Computed values

SO2 (P212121, #19), at 2 GPa by r²SCAN+D3(BJ) (remark: without LO-TO splitting) -> top zone-centre optical mode 1329 1/cm [experiment: SO2 (Aea2) at ambient pressure: highest zone-centre phonon = 1322 cm⁻¹ (infrared absorption)]
Hg3NBr3 (Pm), on the lattice of Hg3NI3 by DFT-PBEsol (remark: without LO-TO splitting) -> top zone-centre optical mode 546 1/cm
SbPO4 (Cmcm, #63) by MACE-MPA-0 (machine-learned potential) (remark: without LO-TO splitting) -> top zone-centre optical mode 986 1/cm [experiment: SbPO4 (monoclinic layered, P21/m): highest zone-centre phonon = 1053 cm⁻¹ (powder, 300 K, Raman scattering)]
C15 TaCr2, +1.5% biaxial strain in the (111) plane by DFT-PBEsol (remark: without LO-TO splitting) -> top zone-centre optical mode 410 1/cm
vacancy-ordered double perovskite Rb2SeBr6 by DFT-r2SCAN (remark: without LO-TO splitting) -> top zone-centre optical mode 216 1/cm
ScTa2Al4 (I4/mmm, #139) by SevenNet-0 (machine-learned potential) (remark: without LO-TO splitting) -> top zone-centre optical mode 327 1/cm
C15 TaV2, +0.8% biaxial strain in the (111) plane by DFT-r2SCAN (remark: without LO-TO splitting) -> top zone-centre optical mode 356 1/cm
Mg2Cd3S4Te (R3m, #160) by DFT-r2SCAN (remark: without LO-TO splitting) -> top zone-centre optical mode 379 1/cm
ScNiAs (F-43m, #216), on the lattice of ScPdAs by DFT (LDA) (remark: without LO-TO splitting) -> top zone-centre optical mode 207 1/cm
Sc2RuIr (P4/mmm) by DFT-PBEsol (remark: without LO-TO splitting) -> top zone-centre optical mode 337 1/cm
TiVW2 (P4/mmm, #123) by DFT-PBEsol (remark: without LO-TO splitting) -> top zone-centre optical mode 299 1/cm
HgZn3Se3Te (Pmm2, #25) by DFT-HSE06 (remark: without LO-TO splitting) -> top zone-centre optical mode 219 1/cm
tetragonal BaO2 (I4/mmm, #139), +1.5% uniaxial strain along [001] by DFT (LDA) (remark: without LO-TO splitting) -> top zone-centre optical mode 928 1/cm [experiment: unstrained BaO2 (I4/mmm): highest zone-centre phonon = 843 cm⁻¹ (powder, Raman)]
RbLiO (P4/nmm, #129) by DFT (LDA) (remark: doubtful: it relaxed to a cell whose proportions differ from the given one's by over 8%; without LO-TO splitting) -> top zone-centre optical mode 580 1/cm
Cd3HgTe4 (R3m) by AM05 (remark: without LO-TO splitting) -> top zone-centre optical mode 166 1/cm
W2Co3Al (Cmmm, #65), -2.4% biaxial strain in the (001) plane by PET-OMat-S (machine-learned potential) (remark: without LO-TO splitting) -> top zone-centre optical mode 438 1/cm
SnSiC (P-3m1, #164) by DFT-r2SCAN (remark: without LO-TO splitting) -> top zone-centre optical mode 808 1/cm
In2GaP2Sb (I-4m2, #119), at 1 GPa by DFT-PBEsol (remark: without LO-TO splitting) -> top zone-centre optical mode 315 1/cm
SbNS (P21/c, #14) by rVV10 (remark: without LO-TO splitting) -> top zone-centre optical mode 2298 1/cm
CaSnO3 (C2/m, #12) by rVV10 (remark: without LO-TO splitting) -> top zone-centre optical mode 660 1/cm
CdHg2MgTe4 (I-4, #82) by MACE-MPA-0 (machine-learned potential) (remark: without LO-TO splitting) -> top zone-centre optical mode 221 1/cm
CaRh2GaSi (I4mm, #107) by DFT-PBEsol (remark: without LO-TO splitting) -> top zone-centre optical mode 377 1/cm
Ba2CuAuO4 (C2/m, #12) by DFT-HSE06 (remark: without LO-TO splitting) -> top zone-centre optical mode 636 1/cm
h-TiAl2 by DFT-PBEsol (remark: without LO-TO splitting) -> top zone-centre optical mode 357 1/cm